Within PBEsol, a neutral Zn vacancy in Zn2Ga3AlO8 (R-3m) (28-atom cell) is found to have an average displacement of first-nearest-neighbor atoms away from the defect site of 0.085 Å and a displacement d$_{max}$ of the most displaced host atom of 0.095 Å.
Within PBE+D3, Al1 As3 Ga3 In2 P3 (P1) is found to have a hole effective mass (harmonic mean over directions) of 0.132 m_e.
an Ag1 Al1 Au1(11$\bar{2}$0) slab (R3m) (7.4 Å thick) was studied in PBE (remark: doubtful: it includes the strain energy of another functional's geometry), where its surface energy per unit area equals 0.8 J/m^2.
Within Stillinger-Weber (force field), Cd4 S2 Se1 Te1 (Pm) is found to have a polycrystalline shear wave velocity of 2.399 km s⁻¹ and a Debye temperature (elastic) of 262.5 K.
Within HSEsol, MgB2SnO6 (R-3) is found to have a theoretical largest E$_{g}$ near the Fermi energy of 5.720 eV and a theoretical ε(lowest unoccupied) − ε(highest occupied) of 5.720 eV.
Within LDA, a S-for-N substitution in C1 N1 Nb2 (Imm2) (25% S doping) is found to have a density of electronic states g(E) within roughly 0.4 eV on either side of the Fermi level of 0.460 states/eV per atom.
Within PET-MAD-S 1.6 (machine-learned potential), a Hg-for-In substitution (site 1 of 2) in Al1 As5 Ga2 In2 (Cm) (1 out of 6) is found to have a ΔE$_{sub}$ of 1.3 eV.
an Al1 In4 P5(100) slab (I$\bar{4}$) (13.9 Å thick) was studied in PET-OMAD-S (machine-learned potential), where its surface energy per unit area equals 1.0 J/m^2.
Within PBE, an Al1 N4 Sc3(11$\bar{2}$0) slab (R$\bar{3}$m) (4.7 Å thick) is found to have an electron affinity (EA) of 3.3 eV.
a B20 MnSi(001) slab (P2$_{1}$3) (6.7 Å thick) was studied in WC, where its total magnetic moment per atom equals 0.8 μ_B/atom.
Experiment gives bulk GeO2 (rutile, P42/mnm) a band gap of 4.68 eV (10 K, optical absorption). a rutile GeO$_{2}$(100) slab (P4$_{2}$/mnm) (11.2 Å thick) was studied in LDA, where its theoretical electronic band gap equals 1.8 eV.
an Al1 C1 Mo1 Ti1(11$\bar{2}$0) slab (P$\bar{3}$m1) (7.6 Å thick) was studied in r2SCAN, where its density of electronic states g(E) within roughly 0.2 eV on either side of the Fermi level equals 0.619 states/eV per atom.
Ga2 In2 P1 Sb3 (Amm2) was studied in MACE-MPA-0 (machine-learned potential), where its bulk elastic modulus equals 48 GPa.
Within HSE06@PBE, O8 Si3 Sn1 (C2) is found to have a theoretical largest E$_{g}$ near the Fermi energy of 5.425 eV and a theoretical ε(lowest unoccupied) − ε(highest occupied) of 5.425 eV.
The (001) surface of LaMnSi2 (Cmcm) (10.0 Å film) was studied in LDA, where its density of electronic states g(E) within roughly 0.2 eV on either side of the Fermi level equals 0.665 states/eV per atom, its near-E$_{F}$ spin polarization equals -14.53 % and its maximum site-projected spin moment equals 2.530 Bohr magnetons.
An atomically thin sheet of Mo1 S1 Se3 Sn1 (Cm) (number of layers: 1) was studied in LDA (remark: doubtful: it includes the strain energy of another functional's geometry), where its E$_{f}$ equals -0.2 eV atom⁻¹.
Within PBE, Cd substituting for Cu in AgCuS (Pnma) (12.5% Cd) is found to have an a of 8.683 Å, a b-axis lattice constant of 4.031 Å, a c lattice constant of 6.671 Å, an average distance from the dopant site to its 3 nearest neighbors of 2.593 Å and a per-atom volume change ΔV/V$_{0}$ of 4.515 %.
a S1 Se1 Sn2(100) slab (Pmn2$_{1}$) (8.2 Å thick) was studied in PBEsol (remark: doubtful: it includes the strain energy of another functional's geometry), where its surface energy per unit area equals 0.4 J/m^2.
Within HSE06@PBE, a rock salt YN(001) slab (7.3 Å thick) is found to have an ionisation energy of 3.9 eV.
Within r2SCAN, F2 H4 N2 Sn1 (C2/m) (remark: doubtful) is found to have a hole effective mass (harmonic mean over directions) of 0.974 m_e.
An atomically thin sheet of Pt1 S1 Se1 (P3m1) (5-layer-thick film) was studied in PBEsol, where its density of electronic states g(E) within roughly 0.2 eV on either side of the Fermi level equals 0.144 states/eV per atom.
Within PBEsol, Hf4CN3 (Pm-3m) is found to have a density of electronic states g(E) within roughly 0.4 eV on either side of the Fermi level of 0.273 states/eV per atom.
a C1 N2 Ta3(010) slab (Amm2) (13.8 Å thick) was studied in PBE, where its surface energy per unit area equals 3.0 J/m^2.
Within RPBE, Hf2SSe2Te (P3m1) (remark: doubtful) is found to have a density of electronic states g(E) within roughly 0.4 eV on either side of the Fermi level of 0.138 states/eV per atom.